DFT results

DFT (PBEsol) predicts that Nb2C (Pnma) (+2.25% biaxial strain in the (001) plane, other dimensions held) has a density of states within about 0.4 eV of the Fermi level of 0.483 states/eV per atom, an energy relative to the unstrained cell of 22.87 meV/atom and a mean in-plane stress, positive in tension of 11.88 GPa.
DFT (PBEsol) gives TaVO5 (P2/m) (P = 10 GPa) (remark: doubtful) an electron effective mass of 0.70 electron masses.
Stillinger-Weber (force field) predicts that ZnCd3Te4 (P-43m) has a volume of 32.5 Å³ per atom.
DFT-LDA gives HgZn2S2Se (P3m1) (remark: without LO-TO splitting) a highest zone-center phonon of 337 cm⁻¹.
r²SCAN+D3(BJ) predicts that Sn2Se3Te (P3m1) has a density of states within about 0.2 eV of the Fermi level of 0.490 states/eV per atom.
r2SCAN meta-GGA gives Co2ZrSi2 (I4/mmm) (under uniaxial strain of +3% in the [001] direction, other dimensions fixed) a density of states within about 0.2 eV of the Fermi level of 0.430 states/eV per atom.
revTPSS predicts that Pt (platinum) (Fm-3m) ((001)-plane biaxial strain: +0.8%) has a calculated band gap of 0.00 eV. Measurements on unstrained Pt (Fm-3m) find a band gap of 0 eV (a metal, no gap).
PET-OMat-S (machine-learned potential) gives HfOs (Pm-3m) a volume of 17.3 Å³ per atom. As measured, it has a volume of 16.99 Å³/atom (diffraction).
MACE-MPA-0 (machine-learned potential) gives ZrS2 (zirconium disulfide) (I-42d) a volume of 30.8 Å³ per atom.
HSE06@PBE gives Sr2AlTaO6 (P4/mmm) (at 6 GPa) a calculated smallest direct gap of 3.492 eV.
MACE-MPA-0 (machine-learned potential) gives MnVC2 (P-6m2) an elastic constant C44 of 76.30 GPa, a Poisson's ratio (Hill average) of 0.348, a longitudinal speed of sound in a polycrystal of 8.151 km/s, a transverse speed of sound in a polycrystal of 3.936 km/s and an elastic Debye temperature of 641.3 K.
DFT-LDA predicts that ScP2S4Br (P4/mmm) has a density of states within about 0.2 eV of the Fermi level of 0.287 states/eV per atom.
DFT (PBE) gives CuNdO2 (I41/amd) (on the lattice of NaNdO2) a mean distance to the nearest neighbour of 2.368 Å and a mean distance from the Cu site to its 4 nearest neighbours of 2.413 Å.
SevenNet-l3i5 (machine-learned potential) predicts that HfNbCrN3 (P3m1) has an elastic constant C44 of 80.66 GPa, a Poisson's ratio (Hill average) of 0.379, a longitudinal speed of sound in a polycrystal of 5.248 km/s, a transverse speed of sound in a polycrystal of 2.320 km/s and an elastic Debye temperature of 356.4 K.
HSE06 hybrid DFT gives NbSnS4 (P2/m) (in the unit cell of VSnS4) a calculated band gap of 0.00 eV.
DFT (PBEsol) predicts that GaSc2BN4 (Pm) (on the lattice of GaAl2BN4) has a hole mass (harmonic mean over directions) of 1.363 m_e.
r2SCAN meta-GGA gives NbMoPt6 (P-6m2) a lattice constant a of 5.547 Å, a lattice constant c of 4.648 Å, a density of 18.22 g/cm³, a mean distance to the nearest neighbour of 2.732 Å, a shortest distance from Pt to its first shell of neighbours of 2.697 Å and a longest distance from Pt to its first shell of neighbours of 2.850 Å.
optB88-vdW predicts that NaHTi2O5 (Cm) has a calculated band gap of 0.22 eV.
DFT (PBE) predicts that Co3Ir (Pmm2) (+2% biaxial strain in the (001) plane) has a volume of 12.2 Å³ per atom.
MACE-MPA-0 (machine-learned potential) predicts that Hf2Ag (I4/mmm) has a formation energy of -0.12 eV per atom.
PBE+D3(BJ) gives AlB7N8 (Cmm2) (-3% uniaxial strain along [001], other dimensions held) a mean distance to the nearest neighbour of 1.441 Å, a shortest distance from N to its first shell of neighbours of 1.370 Å and a longest distance from N to its first shell of neighbours of 1.482 Å.
PBE+D3(BJ) predicts that InAl3N4 (Cm) (-0.5% strain applied along the [001] axis) has a volume of 11.7 Å³ per atom.
DFT (PBE) gives Y2ScAlO6 (P4/mmm) a calculated band gap of 2.43 eV.
DFT (PBEsol) gives Na2SrGeS4 (I-42m) a volume of 23.6 Å³ per atom. Measurements on Na2SrGeS4 (R3c) find a volume of 23.15 Å³/atom (296 K, diffraction).
DFT (PBE) predicts that GaAl3N4 (P-43m) ((001)-plane biaxial strain: +1.6%) has a calculated smallest direct gap of 3.235 eV. Experimentally, Al0.75Ga0.25N (alloy, wurtzite, P63mc) has a band gap of 5.25 eV (film, 300 K, deep-UV photoluminescence).
mBJ gives α-NaH2N (Fddd) (+1.5% uniaxial strain along [001]) an electron effective mass of 0.63 electron masses.
DFT-LDA predicts that Hg2SeTe (P-4m2) (-4.5% strain applied along the [001] axis) (remark: without LO-TO splitting) has a highest zone-center phonon of 164 cm⁻¹.
DFT (PBE) gives a two-dimensional structure of MoReS4 a work function of 4.46 eV.
DFT-LDA predicts that GaGeSiO6 (P2) ((010) biaxial strain, ε∥ = +1.5%, ε⊥ = 0) has a density of states within about 0.2 eV of the Fermi level of 0.878 states/eV per atom, an energy relative to the unstrained cell of 3.185 meV/atom and a mean in-plane stress, positive in tension of 2.477 GPa.
DFT (PBEsol) predicts that MnFe2Ni9 (P4/mmm) ((001)-plane biaxial strain: +0.5%) has a magnetic moment of 1.19 μB per atom.
PET-OMat-S (machine-learned potential) gives Cu6InAuS4 (R-3) a formation energy of 0.03 eV per atom.
optB88-vdW gives Al2SeS (R3m) a bulk modulus of 31 GPa.